## β-quartz GeO2 (P6222)
HSE06 results
calculated band-gap energy: 4.91 eV
measured: GeO2 (rutile, P42/mnm): band gap = 4.6 eV (single crystal, spectroscopic ellipsometry)

## tetragonal sodium niobium oxide (Na3NbO8) (I-42m, No. 121)
GGA-PBEsol results
average electron effective mass: 2.31 m0

## rhombohedral ordered ZnS0.5Se0.5 (R3m, No. 160), at 1 GPa
GGA-PBEsol results
average electron effective mass: 0.13 m0

## monoclinic ZnSnGe2O4 (Cm, No. 8)
HSE06@PBE results
calculated band-gap energy: 1.88 eV

## HfTiNbRuN4 (P2/m)
GGA-PBE results
volume: 10.7 Å³ per atom

## trigonal tantalum molybdenum nitride (TaMoN2) (P-3m1, No. 164), -0.8% (10-10) biaxial strain
GGA-PBEsol results
calculated band-gap energy: 0.00 eV

## orthorhombic ordered Hf0.25Zr0.75 (Pmmm, No. 47)
GGA-PBE results
electronic DOS in a window of about ±0.2 eV centered on the Fermi energy: 1.531 states/eV per atom
mean magnitude of the group velocity on the Fermi surface: 3.670 10⁵ m/s

## trigonal InGaPBi (P3m1, No. 156)
MACE-MPA-0 (machine-learned potential) results
volume: 30.1 Å³ per atom

## NaCl-type ZnSe
r²SCAN results
remark: without LO-TO splitting
highest Γ-point phonon frequency: 44 cm-1
measured: ZnSe (zinc blende, F-43m): highest zone-centre phonon = 205 cm⁻¹ (powder, 300 K, Raman scattering)

## trigonal tin silicide (SnSi5) (P3m1, No. 156), +1% (0001) biaxial strain
PBE0 results
calculated band-gap energy: 1.56 eV

## tetragonal BaTiO2S (P4/mmm, No. 123)
PBE+U results
elastic constant C13: 38.81 GPa
elastic constant C33: 179.6 GPa
elastic constant C44: 52.41 GPa
Voigt-Reuss-Hill Poisson ratio ν_VRH: 0.246
polycrystalline longitudinal sound velocity: 6.398 km/s
transverse sound velocity vt of the polycrystalline aggregate: 3.711 km/s

## SiC (P63/mmc)
GFN1-xTB (tight binding) results
energy relative to the R3m phase: 853.0 meV per atom